Calculated properties

r²SCAN predicts that orthorhombic Y3NiN (Cmcm, no. 63) has a resistivity times mean free path along worst axis of 200 ×10⁻¹⁶ Ω m².
r²SCAN predicts that orthorhombic KAuS5 (Ibam, no. 72) has a field gradient Vzz (Au) of -48.9 ×10²¹ V/m², a field gradient's asymmetry (Au) of 0.14, a quadrupole coupling size (Au) of 647 MHz and a highest NQR line (Au) of 325 MHz.
r2SCAN + spin-orbit coupling predicts that V3MnRu4 (R-3m) has a magnetic anisotropy constant of -0.17 MJ/m³ and a magnetic anisotropy energy of -0.11 meV per magnetic atom.
r²SCAN gives tetragonal CaAu4Ga2 (I4/mmm, no. 139) a field gradient Vzz (Au) of 10.4 ×10²¹ V/m² and a field gradient's asymmetry (Au) of 0.85.
r2SCAN + spin-orbit coupling predicts that tetragonal La2Zr2O5Se2 (I4/mmm, no. 139) has a undoped conductivity over relaxation time (a, 900 K) of 2.7e-05 ×10¹⁸ per Ω m s and a undoped conductivity over relaxation time (c, 900 K) of 1.5e-07 ×10¹⁸ per Ω m s.
r²SCAN predicts that monoclinic Ca2YIrO6 (P2_1/c, no. 14) has a field gradient Vzz (Ir) of 16.5 ×10²¹ V/m², a field gradient's asymmetry (Ir) of 0.45, a quadrupole coupling size (Ir) of 325 MHz and a highest NQR line (Ir) of 168 MHz.
r2SCAN+rVV10 gives triclinic Hg(HF)2(AsF6)2 (P-1, no. 2) a field gradient Vzz (Hg) of -10.7 ×10²¹ V/m², a field gradient's asymmetry (Hg) of 0.73, a quadrupole coupling size (Hg) of 101 MHz and a highest NQR line (Hg) of 54.5 MHz.
r²SCAN predicts that the 197Au Mössbauer spectrum of Mg7Au2Sn (I4/mmm) has a quadrupole splitting (Au) of 0.05 mm/s, a field gradient Vzz (Au) of 0.50 ×10²¹ V/m² and a field gradient's asymmetry (Au) of 0.00.
r2SCAN + spin-orbit coupling gives tetragonal CaMnIn5 (P4/mmm, no. 123) an orbital moments (spins along c, Mn) of 0.000 μB and an orbital moments (spins along a, Mn) of 0.011 μB.
r²SCAN gives Tl3BO3 (P63/m) (at 300 K) a frequency below which heat is carried in 100 nm grains (90%) of 152 cm-1.
r2SCAN with HSE06 band edges gives a niobium atom occupying a hafnium lattice site in orthorhombic Hf3O3N2 (Cmcm, no. 63) (site 8f at 0 0.14 0.56, in the growth that favours it most) (remark: further charges may be stable) a formation energy with Fermi level in mid gap of 0.74 eV.
r2SCAN+rVV10 predicts that bcc Mo(100) on cubic In2O3(100) has an interface dipole of -1.25 eV.
r²SCAN predicts that LaY2MgC (P4/mmm) has a volume of 26.6 Å³/atom.
r2SCAN + spin-orbit coupling predicts that tetragonal Fe3NiPt12 (P4/mmm, no. 123) has a magnetic anisotropy constant of -1.45 MJ/m³ and a magnetic anisotropy energy of -0.53 meV per magnetic atom.
r2SCAN with HSE06 band edges gives a zirconium vacancy in tetragonal BaZrN2 (P4/nmm, no. 129) a unpaired electrons (charge 0) of 2.
r²SCAN gives Y2ReC2 (Pnma) a lowest plasmon of 16.65 eV and a width of hyperbolic range of 0.00 eV.
r²SCAN gives SrPdGaAl (R3m) a daylight through a 10 nm film of 52 %.
r²SCAN predicts that tetragonal La2RuAuN (P4/mmm, no. 123) has a field gradient Vzz (Au) of -3.57 ×10²¹ V/m², a field gradient's asymmetry (Au) of 0.00, a quadrupole coupling size (Au) of 47.2 MHz and a highest NQR line (Au) of 23.6 MHz.
r²SCAN gives monoclinic Hf2CoGe2 (C2/m, no. 12) a bulk modulus of 160 GPa.
r2SCAN+rVV10 gives Cd(0001) in contact with PbO(001) a spacing of 3.45 Å.
r²SCAN predicts that Os (P63/mmc) has a field gradient Vzz (Os) of -6.21 ×10²¹ V/m², a field gradient's asymmetry (Os) of 0.00, a quadrupole coupling size (Os) of 129 MHz and a highest NQR line (Os) of 64.6 MHz.
r2SCAN+rVV10 gives monoclinic Cr(O2)F2 (C2/m, no. 12) a field gradient Vzz (Cr) of -4.93 ×10²¹ V/m², a field gradient's asymmetry (Cr) of 0.37, a quadrupole coupling size (Cr) of 17.9 MHz, a highest NQR line (Cr) of 9.14 MHz, a field gradient Vzz (O) of 21.6 ×10²¹ V/m² and a field gradient's asymmetry (O) of 0.72.
r2SCAN + spin-orbit coupling gives hexagonal TaCrB4 (P6/mmm, no. 191) an orbital moments (spins along c, Cr) of 0.032 μB and an orbital moments (spins along a, Cr) of 0.007 μB.
Experimentally, Ag2GeS3 (Cmc21) has a smallest direct gap of 2.13 eV (powder, UV-vis diffuse reflectance). G0W0 from r2SCAN predicts that Ag2GeS3 (Cmc21) (on the r2SCAN structure) has a calculated least direct gap of 1.99 eV.